DFT results

According to GGA-PBE, HfWSe₅ in I4mm, #107 has a calculated density of 4.415 g/cm^3, a mean distance to the closest neighbouring atom of 2.421 Å, an a-axis length of 6.844 Å, a unit-cell edge length c of 12.16 Å and an average distance from the Se site to its 2 nearest neighbors of 2.483 Å.

As measured, CdF2 (Fm-3m) has a density of 6.3 g/cm³ (298 K) and a = 5.41 Å (CaF2 type). According to r²SCAN, fluorite CdF2 in Fm-3m has a calculated density of 6.332 g/cm^3, a mean distance to the closest neighbouring atom of 2.340 Å, an a-axis length of 5.404 Å and a min. NN distance for Cd of 2.340 Å.

Measurements on NbZn3 (Pm-3m) find a = 3.934 Å (diffraction). According to GGA-PBEsol, L12 NbZn₃ has a calculated density of 8.230 g/cm^3, a mean distance to the closest neighbouring atom of 2.742 Å, an a-axis length of 3.878 Å and an average distance from the Nb site to its 12 nearest neighbors of 2.742 Å.

According to GGA-PBE, PbSnSbBi in R3m, #160 (at 1.5 GPa) has a calculated density of 8.691 g/cm^3, a longest Bi–X distance (X = first-shell neighbor) of 3.948 Å and a relative volume change of -9.671 %.

According to r²SCAN, HgZn5S6 in Pm has a calculated density of 4.854 g/cm^3, a mean distance to the closest neighbouring atom of 2.345 Å, an a-axis length of 6.714 Å, a unit cell dimension b of 3.858 Å, a unit-cell edge length c of 9.509 Å and a lattice parameter β (conventional cell) of 90.19 °.

According to GGA-PBE, Ga₇P₃Sb₄ in Imm2, #44 has a calculated density of 4.908 g/cm^3, a mean distance to the closest neighbouring atom of 2.536 Å, an a-axis length of 4.183 Å, a unit cell dimension b of 4.183 Å, a unit-cell edge length c of 41.29 Å and an average distance from the Ga site to its 4 nearest neighbors of 2.563 Å.

As measured, unstrained Li3NbS4 (rock salt) has a density of 2.92 g/cm³ (powder, mechanochemically prepared, may contain amorphous phase, gas pycnometry). According to GGA-PBEsol, Li3NbS4 in P-43m (+0.75% biaxial strain in the (001) plane) has a calculated density of 1.824 g/cm^3, a mean distance to the closest neighbouring atom of 2.361 Å, a minimum distance from S to its nearest neighbors of 2.266 Å, a longest S–X distance (X = first-shell neighbor) of 2.524 Å and a strain perpendicular to the (001) plane of -0.068 %.

At the GGA-PBEsol level, ScZnGaC₂ in P4̄m2, #115 shows a calculated density of 4.952 g/cm^3, a mean distance to the closest neighbouring atom of 2.210 Å, an a-axis length of 3.706 Å, a unit-cell edge length c of 4.982 Å and an average distance from the Ga site to its 6 nearest neighbors of 2.345 Å.

At the GGA-PBE level, AlPb₂NbO₆ in Pmm2, #25 shows a calculated density of 8.259 g/cm^3, a mean distance to the closest neighbouring atom of 2.040 Å, an a-axis length of 3.957 Å, a unit cell dimension b of 7.883 Å, a unit-cell edge length c of 4.062 Å and an average distance from the Al site to its 5 nearest neighbors of 1.960 Å.

According to PBE+D3(BJ), LuAgPF in R3m has a calculated density of 8.436 g/cm^3, a mean distance to the closest neighbouring atom of 2.432 Å, an a-axis length of 4.104 Å, a unit-cell edge length c of 13.47 Å and an average distance from the P site to its 6 nearest neighbors of 2.651 Å.

According to GGA-PBE, GdPtHgAg in F4̄3m, #216 has a calculated density of 12.95 g/cm^3, a mean distance to the closest neighbouring atom of 3.019 Å, an a-axis length of 6.973 Å and an average distance from the Ag site to its 8 nearest neighbors of 3.019 Å.

Measurements on PtTe2 (P-3m1) find a density of 9.8 g/cm³ (CdI2 type, single crystal, slightly Pt-deficient, trace S, hydrostatic weighing) and a = 4.018, c = 5.212 Å (CdI2 type). At the PBE+D3(BJ) level, 1T-platinum ditelluride shows a calculated density of 10.36 g/cm^3, a mean distance to the closest neighbouring atom of 2.705 Å, an a-axis length of 4.050 Å, a unit-cell edge length c of 5.080 Å and an average distance from the Pt site to its 6 nearest neighbors of 2.705 Å.

As measured, NbN (Fm-3m) has a density of 8.36 g/cm³ (cubic, theoretical (X-ray) density) and a = 4.419 Å (rock-salt). At the GGA-PBE level, NbN in Fm-3m shows a calculated density of 8.229 g/cm^3, a mean distance to the closest neighbouring atom of 2.210 Å, an a-axis length of 4.419 Å and a min. NN distance for Nb of 2.210 Å.

According to GGA-PBEsol, AgIrCo₂ in P4/mmm, #123 has a calculated density of 13.36 g/cm^3, a mean distance to the closest neighbouring atom of 2.611 Å, an a-axis length of 3.820 Å, a unit-cell edge length c of 3.560 Å and an average distance from the Ag site to its 12 nearest neighbors of 2.641 Å.

At the GGA-PBEsol level, InBNSb in R3m shows a calculated density of 6.354 g/cm^3, a mean distance to the closest neighbouring atom of 1.885 Å, an a-axis length of 3.617 Å, a unit-cell edge length c of 18.09 Å and an average distance from the Sb site to its 3 nearest neighbors of 2.287 Å.

At the DFT-LDA level, Sr₂HfNbO₆ in I4/m, #87 shows a calculated density of 7.008 g/cm^3, a mean distance to the closest neighbouring atom of 2.126 Å, an a-axis length of 5.629 Å, a unit-cell edge length c of 8.116 Å and an average distance from the Nb site to its 6 nearest neighbors of 2.004 Å.

According to GGA-PBE, PbSi₅N₈ in Pm, #6 has a calculated density of 4.685 g/cm^3, a mean distance to the closest neighbouring atom of 1.772 Å, an a-axis length of 7.734 Å, a unit cell dimension b of 3.016 Å, a unit-cell edge length c of 7.929 Å and a lattice parameter β (conventional cell) of 118.2 °.

According to GGA-PBE, WSiC₂ in P3m1, #156 has a calculated density of 8.351 g/cm^3, a mean distance to the closest neighbouring atom of 1.948 Å, an a-axis length of 3.118 Å, a unit-cell edge length c of 11.15 Å and an average distance from the W site to its 4 nearest neighbors of 2.051 Å.

According to GGA-PBE, TiMo₂NbO₈ in C2/m, #12 (remark: not the ground state) has a calculated density of 5.593 g/cm^3, a mean distance to the closest neighbouring atom of 2.008 Å, an a-axis length of 9.670 Å, a unit cell dimension b of 5.852 Å, a unit-cell edge length c of 4.835 Å and a lattice parameter β (conventional cell) of 91.01 °.

According to PBE+D3(BJ), SnSTe in P3̄m1, #164 has a calculated density of 5.761 g/cm^3, a mean distance to the closest neighbouring atom of 2.773 Å, an a-axis length of 3.846 Å, a unit-cell edge length c of 12.53 Å and an average distance from the Sn site to its 6 nearest neighbors of 2.960 Å.

At the GGA-PBE level, CdZnTe2 in R3m shows a calculated density of 5.480 g/cm^3, a mean distance to the closest neighbouring atom of 2.726 Å, an a-axis length of 4.518 Å, a unit-cell edge length c of 22.27 Å and an average distance from the Te site to its 4 nearest neighbors of 2.774 Å.

At the GGA-PBE level, TiMoAl₄ in Amm2, #38 shows a calculated density of 4.484 g/cm^3, a mean distance to the closest neighbouring atom of 2.678 Å, an a-axis length of 3.966 Å, a unit cell dimension b of 3.881 Å, a unit-cell edge length c of 12.11 Å and an average distance from the Mo site to its 12 nearest neighbors of 2.813 Å.

At the GGA-PBEsol level, Sr₂ScBiO₆ in C2/c, #15 shows a calculated density of 6.372 g/cm^3, a mean distance to the closest neighbouring atom of 2.179 Å, an a-axis length of 8.132 Å, a unit cell dimension b of 8.214 Å, a unit-cell edge length c of 8.195 Å and a lattice parameter β (conventional cell) of 90.04 °.

According to GGA-PBE, Heusler Co₂MnGa in Fm3̄m, #225 (+0.75% uniaxial strain along [110]) has a calculated density of 8.600 g/cm^3, a mean distance to the closest neighbouring atom of 2.473 Å, a minimum distance from Ga to its nearest neighbors of 2.473 Å, a longest Ga–X distance (X = first-shell neighbor) of 2.482 Å and an average transverse strain of -0.223 %.

At the GGA-PBE level, Sr₂TiGeO₆ in Fm3̄m, #225 shows a calculated density of 5.499 g/cm^3, a mean distance to the closest neighbouring atom of 2.095 Å, an a-axis length of 7.792 Å and an average distance from the Ti site to its 6 nearest neighbors of 1.973 Å.

Experiment gives unstrained InP (cubic -43m, F-43m) a density of 4787 kg/m³. According to GGA-PBEsol, InP (indium phosphide) (+0.8% uniaxial strain along [001]) has a calculated density of 4.750 g/cm^3, a mean distance to the closest neighbouring atom of 2.549 Å, a minimum distance from P to its nearest neighbors of 2.549 Å, a longest P–X distance (X = first-shell neighbor) of 2.549 Å and an average transverse strain of -0.283 %.

According to GGA-PBEsol, ordered PbS₀.₅Te₀.₅ in R3m, #160 has a calculated density of 6.299 g/cm^3, a mean distance to the closest neighbouring atom of 2.881 Å, an a-axis length of 4.249 Å, a unit-cell edge length c of 29.03 Å and an average distance from the Pb site to its 4 nearest neighbors of 2.996 Å.

According to GGA-PBEsol, CsRbBiTlCl₆ in F4̄3m, #216 has a calculated density of 3.921 g/cm^3, a mean distance to the closest neighbouring atom of 2.972 Å, an a-axis length of 11.27 Å and an average distance from the Bi site to its 6 nearest neighbors of 2.686 Å.

At the r²SCAN level, GeCP₂H₅I₃ in Amm2, #38 shows a calculated density of 2.854 g/cm^3, a mean distance to the closest neighbouring atom of 1.784 Å, an a-axis length of 7.164 Å, a unit cell dimension b of 8.276 Å and an average distance from the Ge site to its 2 nearest neighbors of 2.667 Å.

At the GGA-PBE level, Cd5SeTe4 in C2/m shows a calculated density of 6.847 g/cm^3, a mean distance to the closest neighbouring atom of 2.947 Å, an a-axis length of 14.32 Å, a unit cell dimension b of 4.247 Å, a unit-cell edge length c of 10.57 Å and a lattice parameter β (conventional cell) of 119.7 °.

At the GGA-PBE level, cubic dicalcium germanide (+1.5% biaxial strain in the (001) plane) shows a calculated density of 2.641 g/cm^3, a mean distance to the closest neighbouring atom of 3.148 Å, a minimum distance from Ca to its nearest neighbors of 3.148 Å, a longest Ca–X distance (X = first-shell neighbor) of 3.148 Å and a strain perpendicular to the (001) plane of -0.452 %.

When LiZnN (antifluorite type, F-43m) is measured, the density is 4.61 g/cm³. At the DFT-LDA level, LiZnN (lithium zinc nitride) in P4₂/mmc, #131 shows a calculated density of 5.106 g/cm^3 and a mean distance to the closest neighbouring atom of 2.089 Å.